Simulation summary

At the GGA-PBE level, NiPt₅GeSi₅ in Pm, no. 6 shows an a-axis lattice constant of 6.021 angstrom, a b lattice parameter of 3.459 angstrom, a c-axis length of 8.430 angstrom, a mass per unit volume of 11.80 g/cm3, a mean nearest-neighbor separation of 2.440 angstrom and a cell angle beta (conventional cell) of 91.66 degrees.
According to GGA-PBE, CaZn2Sb2 in P-3m1 has an a-axis lattice constant of 4.496 angstrom, a c-axis length of 7.474 angstrom, a mass per unit volume of 5.259 g/cm3, a mean nearest-neighbor separation of 2.823 angstrom, a min. Zn–1NN distance of 2.721 angstrom and a distance from zinc to the furthest atom in its first coordination sphere of 2.814 angstrom. Measurements on it find a = 4.441, c = 7.464 Å (diffraction).
According to GGA-PBEsol, RuNiAl2 in P4/mmm (+1% biaxial strain in the (110) plane) has an a-axis lattice constant of 2.977 angstrom, a c-axis length of 5.730 angstrom, a mass per unit volume of 6.991 g/cm3, a mean nearest-neighbor separation of 2.532 angstrom, a min. Al–1NN distance of 2.531 angstrom and a distance from aluminum to the furthest atom in its first coordination sphere of 2.977 angstrom.
According to GGA-PBE, MnFePtNi₉ in P4mm, no. 99 has an a-axis lattice constant of 3.593 angstrom, a c-axis length of 10.77 angstrom, a mass per unit volume of 9.960 g/cm3 and a mean nearest-neighbor separation of 2.512 angstrom.
At the GGA-PBEsol level, barium titanate in Pm, no. 6 (+1.5% isotropic strain within the (001) plane) (remark: doubtful) shows an a-axis lattice constant of 4.028 angstrom, a c-axis length of 3.997 angstrom, a mean nearest-neighbor separation of 2.106 angstrom, a min. O–1NN distance of 1.851 angstrom and a distance from oxygen to the furthest atom in its first coordination sphere of 2.021 angstrom.
According to GGA-PBE, ordered Mg₀.₇₅Hg₀.₂₅O in Cmmm, no. 65 has an a-axis lattice constant of 6.365 angstrom, a b lattice parameter of 8.903 angstrom, a c-axis length of 3.138 angstrom, a mass per unit volume of 6.304 g/cm3, a mean nearest-neighbor separation of 2.163 angstrom and a min. O–1NN distance of 2.091 angstrom.
At the GGA-PBE level, TaNb in Pm-3m (at 4 GPa) shows an a-axis lattice constant of 3.290 angstrom, a mass per unit volume of 12.77 g/cm3, a mean nearest-neighbor separation of 2.849 angstrom and a mean distance between the tantalum site and the 8 closest atoms of 2.849 angstrom.
At the GGA-PBE level, Na2OsO4 in P-62m shows an a-axis lattice constant of 9.696 angstrom, a c-axis length of 3.199 angstrom, a mass per unit volume of 5.743 g/cm3, a mean nearest-neighbor separation of 2.044 angstrom, a min. Na–1NN distance of 2.291 angstrom and a distance from sodium to the furthest atom in its first coordination sphere of 2.834 angstrom. In the lab, it shows a = 9.613, c = 3.157 Å (hexagonal, powder, 300 K, synchrotron XRD).